| formula | space group | case | functional | average volume per atom [Å³ per atom] | expt. |
|---|---|---|---|---|---|
| FeSmSi | P4/nmm | - | PET-OMat-S (machine-learned potential) | 18.6 | - |
| C18H8N4O2 | P21/c | at 1 GPa | rVV10 | 9.2 | C18H8N4O2 (P21/c) at ambient pressure: volume = 10.16 Å³/atom (296 K, diffraction) |
| SiO2 (silicon(IV) oxide) | I41/amd | started as I41/amd | SCAN+rVV10 | 19.8 | SiO2 (P3221): volume = 12.54 Å³/atom (diffraction) |
| GaCu2CoSc4 | R-3m | +2.4% biaxial strain in the (10-10) plane | r²SCAN | 17.3 | - |